Calculated properties

At the GGA-PBEsol level, rhombohedral CaIO6RbSr in R3 (P = 10 GPa) shows a static permittivity of 9.
At the r²SCAN level, triclinic CdSSe2TeZn3 in P1 shows a longitudinal speed of sound in a polycrystal of 4.200 km/s, a transverse speed of sound in a polycrystal of 2.178 km/s and an elastic Debye temperature of 249.3 K.
At the r²SCAN level, B1 lead monosulfide ((111)-plane biaxial strain: -2%) shows a volume of 26 Å³ per atom. In experiments on unstrained PbS (Fm-3m), the volume is 25.98 Å³/atom (200 K, diffraction).
At the GGA-PBEsol level, hexagonal CuHfSn in P6_3mc (uniaxially strained by +1% along [1-100]) shows a density of states within about 0.2 eV of the Fermi level of 0.378 states/eV per atom, an energy relative to the unstrained cell of 0.864 meV/atom and a uniaxial stress, positive in tension of 1.576 GPa.
According to HSE, orthorhombic ordered Sn0.5Ge0.5O2 in Pmmm has a calculated band gap of 2.8 eV.
According to PET-OMAD-S (machine-learned potential), orthorhombic CuHfS4Sc in Imma (remark: without LO-TO splitting) has a top optical phonon of 362 cm⁻¹.
At the r²SCAN level, monoclinic AsBi2PTi4 in P2/m shows a mean distance from the Ti site to its 6 nearest neighbours of 2.720 Å.
At the WC level, hexagonal Ru3Sb in P6_3/mmc shows a density of states within about 0.2 eV of the Fermi level of 1.608 states/eV per atom.
At the rVV10 level, tetragonal SeZr in P4/nmm shows a density of states within about 0.4 eV of the Fermi level of 0.608 states/eV per atom and a highest zone-centre vibration of the computed cell of 224.2 cm⁻¹.
According to DFT-LDA, A15 InNb3 (P = 6 GPa) has a density of states within about 0.2 eV of the Fermi level of 1.464 states/eV per atom.
According to GGA-PBEsol, cubic tungsten triselenide in Im-3 ((001)-plane biaxial strain: -1%) (remark: without LO-TO splitting) has a top optical phonon of 281 cm⁻¹.
According to r²SCAN, Fr3At2IBr3Cl3 in Cm has a density of 5.298 g/cm³, a mean distance to the nearest neighbour of 2.933 Å, a lattice constant a of 17.68 Å, a lattice constant b of 6.607 Å, a lattice constant c of 8.766 Å and a β of the conventional cell of 107.0 °.